Benchmark for C6H17Cl3GeO2P2 (P-1)

Volume. Calculations give 11.43 Å³/atom with r²SCAN+rVV10. Experiment gives 11.81 Å³/atom (120 K, diffraction).